Calculated properties

crystal  symmetry  system  theory  remark  result  measured
Pd3In2  I4/mmm  -  PET-OMat-S (machine-learned potential)  -  elastic stiffness constant C11 120.9 GPa; elastic stiffness constant C12 121.9 GPa; elastic stiffness constant C13 102.0 GPa; elastic stiffness constant C33 167.0 GPa; elastic stiffness constant C44 42.14 GPa  -
PtZr2S2Se4  P3m1  -  rVV10  -  wavenumber of the lowest-lying optical phonon at the Brillouin zone centre (negative if imaginary) 24.13 cm^-1  -
InAlCd4Sr2Si2  C2  at 1.5 GPa  r2SCAN  -  a-axis lattice constant 6.293 Å; length of lattice vector b 11.78 Å; c 6.279 Å; mass per unit volume 5.875 g/cm3; mean distance to the closest neighbouring atom 2.788 Å; minimum first-shell distance around In 2.813 Å  -
LiNbO3-type TiZnO3  -  -  r2SCAN  -  enthalpy of formation -2.63 eV/atom  TiZnO3 (R-3): formation enthalpy = -309.1 kcal/mol (298 K)
HgZnMgO3  P2/m  uniaxial [001] strain of +1%  r2SCAN  -  volume per atom 11.9 Å3/atom  -
GaNiPt  P63/mmc  -  MACE-MPA-0 (machine-learned potential)  -  elastic stiffness constant C44 36.20 GPa; Poisson's ratio νH in the Hill approximation 0.371; longitudinal sound velocity vl (polycrystalline) 4.421 km s⁻¹; vt (polycrystal) 2.003 km s⁻¹; Debye temperature from elastic constants 281.8 K  -
Nb2Ag  I4/mcm  -  r²SCAN+D3(BJ)-ATM  -  enthalpy of formation 0.48 eV/atom  -
AuCu3N  Pm-3m  -  PBEsol  -  wavenumber of the lowest-lying optical phonon at the Brillouin zone centre (negative if imaginary) 117.7 cm^-1; electron-phonon mass enhancement parameter λ 0.252; average distance an electron travels between collisions at 300 K 11.35 nm  -
BiAcNa2Se4  P2/m  -  SOGGA11  without LO-TO splitting  maximum zone-center phonon frequency (no LO-TO splitting) 206 cm^-1  -
ZnCd2MgSe4  P-42m  -  PET-OMat-S (machine-learned potential)  -  wavenumber of the lowest-lying optical phonon at the Brillouin zone centre (negative if imaginary) 44.12 cm^-1  -
SnCu2Sb  R3m  -  PBEsol  -  enthalpy of formation 0.12 eV/atom  -
Sc2BaTe4  Cccm  constrained to the BaIn2Te4 lattice  LDA  -  theoretical energy band gap 1.45 eV  -
Mg3CdO4  Cmmm  -  HSE06  -  theoretical lowest direct band-gap energy E_dir 4.095 eV  -
BiLaBa2O6  C2/m  uniaxial [010] strain of -1.5%  PBEsol  -  ΔE vs. the undeformed cell 1.530 meV per atom; uniaxial normal stress (compression negative) -1.957 GPa  -
CuPdZrMg  F-43m  -  MS2  -  electronic density of states near the Fermi level (within about 0.2 eV) 0.757 states/eV per atom; mean Fermi velocity ⟨vF⟩ 4.124 10⁵ m/s  -
MgPtPdAl  F-43m  -  SCAN+rVV10  -  theoretical energy band gap 0.00 eV  -
Zn4CdSSe4  R3m  -  Stillinger-Weber (force field)  without LO-TO splitting  maximum zone-center phonon frequency (no LO-TO splitting) 430 cm^-1  -
C5Bi4  R3c  -  rVV10  -  elastic stiffness constant C33 39.45 GPa; elastic stiffness constant C44 18.16 GPa; Poisson's ratio νH in the Hill approximation 0.377  -
MgZnSSe  P63mc  at 4 GPa  HSE06  -  theoretical energy band gap 3.37 eV  -
CaFeOS  Cmc21  -  r²SCAN0  -  net magnetic moment μ 0.00 μB per atom  -
Ag2GeS2Se  Cmc21  -  optB86b-vdW  -  theoretical energy band gap 0.43 eV  -
GaCuPt  P63/mmc  -  PBEsol  -  enthalpy of formation -0.38 eV/atom  -
WSSe  P-6m2  -  HSE06+D3  -  theoretical energy band gap 1.30 eV  WSSe (P3m1): optical gap = 1.84 eV (film, 1 layer, photoluminescence band centre)
Zn2IrSr  R3m  biaxially strained by -3% in the (0001) plane  SG4  -  electronic density of states near the Fermi level (within about 0.2 eV) 0.432 states/eV per atom; mean Fermi velocity ⟨vF⟩ 4.157 10⁵ m/s; ΔE vs. the undeformed cell 29.66 meV per atom; average in-plane stress (σxx + σyy)/2 (tensile > 0) -7.119 GPa  -
WCdN2  P63/mmc  constrained to the ZnWN2 lattice  HSE06  -  theoretical lowest direct band-gap energy E_dir 2.240 eV  -
Pt8Co  I4/mmm  at 5 GPa  HSE06  -  volume per atom 14.7 Å3/atom  -
Ga2Se2Te  Immm  -  HSE06  -  volume per atom 25.1 Å3/atom  Ga2Se2Te (I41md): volume = 28.26 Å³/atom (diffraction)
IrCoZr2La  Cmcm  -  MACE-MPA-0 (machine-learned potential)  -  volume per atom 21.7 Å3/atom  -
HfIrCu2  P4/mmm  on the lattice of HfIrRh2  r2SCAN  -  resistivity–mean free path product in the basal plane 8.050 10⁻¹⁶ Ω m²; ρλ figure of merit for c-axis transport 23.56 10⁻¹⁶ Ω m²  -
AlB2PAs2  Imm2  at 5 GPa  SCAN  -  theoretical lowest direct band-gap energy E_dir 1.530 eV  -
Cd2ZnC3N6  C2/m  ε_biax = +2% in the (010) plane, all other strains zero  HSE06  -  theoretical energy band gap 3.38 eV  -
AgIn2AlF6  Fm-3m  -  HISS  -  electron effective mass m* 0.51 m_0  -